Compound; Symmetry; System; Method; Result; measured
4H-SiC; P6₃mc; +0.75% biaxial strain in the (0001) plane; Vashishta (force field); volume 10.4 Å³ per atom; unstrained SiC (24-layer polytype, R3m): volume 10.37 Å³/atom (diffraction)
Y3GaN4; P3m1; at 16 GPa; MS2; volume 14.3 Å³ per atom; -
PbSnO2; Pma2; -1% biaxial strain in the (001) plane; LDA; "hole mass (harmonic mean over directions) 1.202 m_e; energy relative to the unstrained cell 1.368 meV/atom; mean in-plane stress, positive in tension -1.320 GPa"; -
Pb2SnTiO6; Fm-3m; at 3 GPa; GGA-PBE; computed smallest direct gap 2.689 eV; -